DFT results

[GW (G₀W₀@PBE)] orthorhombic SnHfO4 (space group Cmmm), +2% [100] uniaxial strain: calculated smallest direct gap = 3.528 eV
[PBE+D3(BJ)] rhombohedral Zn2NCl (space group R3m), biaxially strained by +2% in the (0001) plane: energy relative to the unstrained cell = 7.366 meV/atom, mean in-plane stress, positive in tension = 3.607 GPa
[HSE06 hybrid DFT] 4H-tin disulfide, biaxially strained by +1.6% in the (0001) plane: calculated band gap = 1.79 eV; vs lab value: unstrained SnS2 (4-layer polytype, P63mc): band gap = 2.22 eV (optical absorption)
[DFT (PBE)] tetragonal Ti2SrPbO6 (space group P4mm) (remark: doubtful): lattice constant c = 8.184 Å
[DFT (PBEsol)] Ta4Nb2N3 (space group Cm), +2% biaxial strain in the (001) plane: density of states within about 0.2 eV of the Fermi level = 0.382 states/eV per atom, energy relative to the unstrained cell = 14.55 meV/atom, mean in-plane stress, positive in tension = 9.130 GPa
[PET-MAD-S 1.6+D3(BJ) (machine-learned potential)] In4Se3S (space group P3m1): volume = 28.6 Å³ per atom
[rev-vdW-DF2] monoclinic WPtSe4 (space group P2/m): density of states within about 0.2 eV of the Fermi level = 0.538 states/eV per atom
[PBE+D3(BJ)] rhombohedral AlGaNSb (space group R3m): formation energy = -0.11 eV per atom